Al2 Ba1 O6 Sn1 (P4/mmm, No. 123) | vdW-DF-C09 | E_f -2.58 eV per atom
Be2 Cd4 S3 Se3 (P3m1, No. 156) | rSCAN (remark: doubtful: it includes the strain energy of another functional's geometry) | E_f -0.72 eV per atom
Ir1 Ni3 Si4 (R3, No. 146) | DFT-LDA (remark: doubtful: it includes the strain energy of another functional's geometry) | E_f -0.52 eV per atom
Al1 In5 N6 (P31m, No. 157) | DFT (PBEsol) (remark: doubtful: it includes the strain energy of another functional's geometry) | E_f -0.37 eV per atom
Al4In7GaN12 (P3m1) | PET-OMat-S (machine-learned potential) | E_f -0.40 eV per atom
SnSi7C8 (Cm) | DFT (PBEsol) | E_f -0.09 eV per atom
Ge1 Hg2 Se4 (Aem2, No. 39) | DFT (PBE) (remark: doubtful: it includes the strain energy of another functional's geometry) | E_f -0.14 eV per atom
Ga1 Ge2 Sc1 Te5 (P3m1, No. 156) | PET-MAD-S 1.6 (machine-learned potential) (remark: doubtful: it includes the strain energy of another functional's geometry) | E_f -0.47 eV per atom
Au2 Fe2 Ho3 Sm5 (F-43m, No. 216) | DFT (PBE) | E_f -0.25 eV per atom
Ge6 Si5 Sn1 (C2, No. 5) | PET-OMAD-S (machine-learned potential) | E_f 0.03 eV per atom
Fe1 H4 Li1 (Cmmm, No. 65) | rev-vdW-DF2 | E_f 0.06 eV per atom
Ga3As2Sb (Cm) | r2SCAN+D4 (remark: doubtful: it includes the strain energy of another functional's geometry) | E_f -0.34 eV per atom
In3P2Sb (Imm2) | PBE+D3(BJ) | E_f -0.13 eV per atom
Hf1 Mo1 Si6 Ta1 (P2, No. 3) | SCAN (remark: doubtful: it includes the strain energy of another functional's geometry) | E_f -0.41 eV per atom
Ba1 Hf1 O6 Sn1 Sr1 (P4/mmm, No. 123) | r2SCAN meta-GGA | E_f -3.12 eV per atom
Ba2 Gd1 Ge16 Ru4 (I4/mmm, No. 139) | PBE+U | E_f -0.24 eV per atom
K5 Li1 Se3 (P-62m, No. 189) | MS2 (remark: doubtful: it includes the strain energy of another functional's geometry) | E_f -1.06 eV per atom
Al2 As5 In3 (Imm2, No. 44) | r2SCAN meta-GGA | E_f -0.48 eV per atom
WSSe, sheet | DFT (PBEsol) | E_f -0.74 eV per atom
Li3 P1 S3 Se1 (Amm2, No. 38) | DFT (PBE) | E_f -0.89 eV per atom
Hf1 Sb2 Se2 Sr1 (P4mm, No. 99) | WC | E_f -0.96 eV per atom
Ag1 Au2 La3 O6 (C2/m, No. 12) | revPBE | E_f -2.14 eV per atom
Ge1 O6 Si2 (C2, No. 5) | LAK (remark: doubtful: it includes the strain energy of another functional's geometry) | E_f -2.66 eV per atom
Al1 Co1 (R-3m, No. 166), spins ferromagnetic | DFT (PBEsol) (remark: doubtful: it includes the strain energy of another functional's geometry) | E_f -0.23 eV per atom [experiment: Al1 Co1 (Pm-3m): formation enthalpy -0.56 eV/atom (thermochemical measurement)]
Mo2 S1 Se2 Te1 (P3m1, No. 156), P3m1 order with 27% unlike pairs | DFT (PBE) (remark: doubtful: it includes the strain energy of another functional's geometry) | E_f -0.55 eV per atom
Al2 O6 Pb1 Ti1 (R32, No. 155) | DFT (PBE) | E_f -2.35 eV per atom
As1 Co1 O6 V1 (Cc, No. 9) | r2SCAN+rVV10 (remark: doubtful: it includes the strain energy of another functional's geometry) | E_f -1.77 eV per atom
Au3 Sb1 (P-6m2, No. 187) | optB88-vdW (remark: doubtful: it includes the strain energy of another functional's geometry) | E_f 0.17 eV per atom
Cs1 Cu4 S3 (P4/mmm, No. 123) | r2SCAN meta-GGA | E_f -0.54 eV per atom
Hg1 Pt2 Ti1 (Fm-3m, No. 225) | DFT (PBEsol) | E_f -0.47 eV per atom
Ni1 Si1 (F-43m, No. 216) | DFT (PBE) | E_f 0.23 eV per atom [experiment: Ni1 Si1 (Pnma): formation enthalpy -89.6 kJ/mol, or -0.464 eV/atom (298 K)]
KTlH4N2 (Pm) | AM05 (remark: doubtful: it includes the strain energy of another functional's geometry) | E_f -0.14 eV per atom